orthorhombic PtCu₃Al₈ intermetallic in C222, no. 21 was studied in EAM (force field) (remark: without LO-TO splitting), where its highest phonon wavenumber at q = 0 (without LO–TO splitting) equals 295 1/cm. cubic LaPtSb (lanthanum platinum antimonide) in F-43m, no. 216 (at the lattice parameters of HoPtSb) was studied in PBEsol (remark: without LO-TO splitting), where its highest phonon wavenumber at q = 0 (without LO–TO splitting) equals 185 1/cm. Within MACE-MPA-0 (machine-learned potential), orthorhombic Ce₂HfO₆ (cerium hafnium oxide) in Immm, no. 71 (remark: without LO-TO splitting) is found to have a highest phonon wavenumber at q = 0 (without LO–TO splitting) of 568 1/cm. Measurements on unstrained Pb0.5Sn0.5Te (alloy, cubic rocksalt, Fm-3m) find a highest zone-centre phonon of 29.04 cm⁻¹ (5 K, inelastic neutron scattering). Within vdW-DF, tetragonal PbSnTe₂ (lead tin telluride) in P4/mmm, no. 123 (+1.5% axial strain in the [100] direction) (remark: without LO-TO splitting) is found to have a highest phonon wavenumber at q = 0 (without LO–TO splitting) of 72 1/cm. trigonal MgZnO₂ (magnesium zinc oxide) in P3m1, no. 156 (under biaxial strain of +1% in the (0001) plane) was studied in PBEsol+D3 (remark: without LO-TO splitting), where its highest phonon wavenumber at q = 0 (without LO–TO splitting) equals 561 1/cm. orthorhombic ZrTiSi₂ (zirconium titanium silicide) in Pmmm, no. 47 was studied in PET-OMat-S (machine-learned potential) (remark: without LO-TO splitting), where its highest phonon wavenumber at q = 0 (without LO–TO splitting) equals 372 1/cm. Within PBE, a freestanding sheet of BiSbSe₂Te (ε_biax = +1% in plane) (remark: without LO-TO splitting) is found to have a highest phonon wavenumber at q = 0 (without LO–TO splitting) of 175 1/cm. CuAu-ordered InGaSb₂ (+1.6% axial strain in the [100] direction) was studied in PET-OMat-S (machine-learned potential) (remark: without LO-TO splitting), where its highest phonon wavenumber at q = 0 (without LO–TO splitting) equals 188 1/cm. A sheet of VTe2 was studied in PBEsol (remark: without LO-TO splitting), where its highest phonon wavenumber at q = 0 (without LO–TO splitting) equals 303 1/cm. As measured, InAs (F-43m) has a highest zone-centre phonon of 215 cm⁻¹ (polycrystal, far-infrared reflectivity). Within GFN1-xTB (tight binding), indium monoarsenide (remark: without LO-TO splitting) is found to have a highest phonon wavenumber at q = 0 (without LO–TO splitting) of 228 1/cm. Within PBEsol, Sn2SSe in R-3m (-1% biaxial strain in the (11-20) plane) (remark: without LO-TO splitting) is found to have a highest phonon wavenumber at q = 0 (without LO–TO splitting) of 186 1/cm. Within PBE, orthorhombic Zr₂TiSiO₈ in Cmmm, no. 65 (remark: without LO-TO splitting) is found to have a highest phonon wavenumber at q = 0 (without LO–TO splitting) of 787 1/cm. Within PET-OMat-S (machine-learned potential), orthorhombic CuHfTiP₃ (copper hafnium titanium phosphide) in Pmm2, no. 25 (remark: without LO-TO splitting) is found to have a highest phonon wavenumber at q = 0 (without LO–TO splitting) of 323 1/cm. orthorhombic TiMo intermetallic in Cmmm, no. 65 ([010] axis strained by -2.4%, remaining dimensions unchanged) was studied in EAM (force field) (remark: doubtful: it relaxed to a cell whose proportions differ from the given one's by over 8%; without LO-TO splitting), where its highest phonon wavenumber at q = 0 (without LO–TO splitting) equals 301 1/cm. As measured, unstrained ZnSe (zinc blende, F-43m) has a highest zone-centre phonon of 205 cm⁻¹ (powder, 300 K, Raman scattering). wurtzite ZnSe in P63mc (+1.5% biaxial strain in the (0001) plane, other dimensions held) was studied in PBEsol (remark: without LO-TO splitting), where its highest phonon wavenumber at q = 0 (without LO–TO splitting) equals 206 1/cm. rhombohedral K₂CdSe₂O₆ in R-3m, no. 166 ((0001) biaxial strain, ε∥ = +1%, ε⊥ = 0) was studied in PBE (remark: without LO-TO splitting), where its highest phonon wavenumber at q = 0 (without LO–TO splitting) equals 767 1/cm. monoclinic GeSi₂ in C2/m, no. 12 (under biaxial strain of +3% in the (001) plane) was studied in Tersoff (force field) (remark: without LO-TO splitting), where its highest phonon wavenumber at q = 0 (without LO–TO splitting) equals 501 1/cm. B2 ruthenium monosilicide was studied in PBEsol (remark: without LO-TO splitting), where its highest phonon wavenumber at q = 0 (without LO–TO splitting) equals 237 1/cm. Within PBEsol, trigonal Sn₃SeTe₂ in P-3m1, no. 164 (at 2 GPa) (remark: without LO-TO splitting) is found to have a highest phonon wavenumber at q = 0 (without LO–TO splitting) of 150 1/cm. trigonal InGaPAs in P3m1, no. 156 was studied in PBE (remark: without LO-TO splitting), where its highest phonon wavenumber at q = 0 (without LO–TO splitting) equals 305 1/cm. Experimentally, GaAs (P63mc) has a highest zone-centre phonon of 267 cm⁻¹ (nanostructure, Raman scattering at room temperature). Within GFN1-xTB (tight binding), wurtzite gallium monoarsenide (+2.4% axial strain in the [11-20] direction) (remark: without LO-TO splitting) is found to have a highest phonon wavenumber at q = 0 (without LO–TO splitting) of 213 1/cm. Within SevenNet-0+D3(BJ) (machine-learned potential), trigonal Sn₂GeSe₆ in P-31m, no. 162 (at 3 GPa) (remark: without LO-TO splitting) is found to have a highest phonon wavenumber at q = 0 (without LO–TO splitting) of 220 1/cm. Within PET-MAD-S 1.6+D3(BJ) (machine-learned potential), Al4As3Sb in Amm2 (remark: without LO-TO splitting) is found to have a highest phonon wavenumber at q = 0 (without LO–TO splitting) of 376 1/cm. Within SevenNet-l3i5 (machine-learned potential), Pb3Hf2SnO9 in P4/mmm (remark: without LO-TO splitting) is found to have a highest phonon wavenumber at q = 0 (without LO–TO splitting) of 718 1/cm.